Computed values

LaCuOS (P4/nmm, #129), point defect Sb_S, 1-in-8 replacement / DFT (PBE) / unit-cell edge length a 4.022 Å / cell length c 8.681 Å / average distance from the impurity site to the 4 nearest atoms 2.584 Å / volume change per atom 2.850 %
AuInGa (F-43m, #216), point defect Zn_In, 1-in-8 replacement / DFT (PBEsol) / unit-cell edge length a 6.301 Å / average distance from the impurity site to the 4 nearest atoms 2.625 Å / volume change per atom -1.644 %
half-Heusler VCoSb / DFT (PBEsol) / unit-cell edge length a 5.747 Å [lab value: a = 5.8 Å (half-Heusler)]
WMo3Te8 (P-6m2, #187), point defect As_Te (site 4 of 4), 1-in-24 replacement / rev-vdW-DF2 / unit-cell edge length a 3.532 Å / cell length c 27.80 Å / average distance from the impurity site to the 3 nearest atoms 2.544 Å / volume change per atom -1.373 %
ScGeSbTe4 (R3m, #160), point defect As_Te (next to 3 Sc), 1-in-16 replacement / rev-vdW-DF2 / unit-cell edge length a 4.161 Å / cell length c 41.05 Å / average distance from the impurity site to the 3 nearest atoms 2.673 Å / volume change per atom -2.159 %
In2Ga2AlAs5 (R3m) / DFT (PBEsol) / unit-cell edge length a 4.124 Å / cell length c 50.61 Å
Ga2Al5As5Sb2 (Cm), Zn substituting for Al (site 1 of 5), 1 in 15 / DFT (PBEsol) / unit-cell edge length a 7.069 Å / unit-cell edge length b 4.081 Å / cell length c 23.69 Å / average distance from the impurity site to the 4 nearest atoms 2.496 Å / volume change per atom -0.400 %
AgInTe2 (R-3m), Mg substituting for In, 1 in 7 / r2SCAN meta-GGA / unit-cell edge length a 4.254 Å / cell length c 20.69 Å / average distance from the impurity site to the 6 nearest atoms 2.988 Å / volume change per atom -0.715 %
Pb2SnS3 (P21/m), Ag substituting for Pb (site 2 of 2), 1 in 8 / DFT (PBE) / unit-cell edge length a 7.210 Å / unit-cell edge length b 4.155 Å / cell length c 10.23 Å / average distance from the impurity site to the 6 nearest atoms 2.894 Å / volume change per atom -3.417 %
SnGe6Si (P3m1, #156), point defect B_Si, 1-in-4 replacement / r2SCAN meta-GGA / unit-cell edge length a 4.012 Å / cell length c 13.33 Å / average distance from the impurity site to the 4 nearest atoms 2.196 Å / volume change per atom -2.702 %
hexagonal La2O3 (P-3m1), F substituting for O (4-fold site), 1 in 18 / DFT (PBE) / unit-cell edge length a 3.953 Å / cell length c 6.194 Å / average distance from the impurity site to the 4 nearest atoms 2.514 Å / volume change per atom 0.521 %
Ti6AlSiC4 (P-6m2, #187), point defect O_C (site 1 of 2), 1-in-16 replacement / r2SCAN meta-GGA / unit-cell edge length a 3.064 Å / cell length c 18.11 Å / average distance from the impurity site to the 6 nearest atoms 2.152 Å / volume change per atom -0.488 %
Sr2HfO4 (Pbam, #55) / DFT (PBE) / unit-cell edge length a 6.081 Å / unit-cell edge length b 10.35 Å / cell length c 3.371 Å / ρ_calc 6.542 g/cc / mean nearest-neighbor separation 2.220 Å / average distance d_avg from Hf to the 6 nearest atoms 2.139 Å
NaTi2O3 (P-3m1, #164) / DFT (PBE) / unit-cell edge length a 3.057 Å / cell length c 7.808 Å
Hf8C5 (R-3m, #166) / r2SCAN meta-GGA / unit-cell edge length a 6.555 Å / cell length c 15.97 Å
NaSi2N3 (Cmc21, #36) / DFT (PBEsol) / unit-cell edge length a 9.493 Å / unit-cell edge length b 5.503 Å / cell length c 4.882 Å / ρ_calc 3.156 g/cc / mean nearest-neighbor separation 1.831 Å / shortest interatomic distance d_min 1.683 Å [lab value: a = 9.468, b = 5.502, c = 4.878 Å (293 K, powder X-ray diffraction, on the paper's own axes)]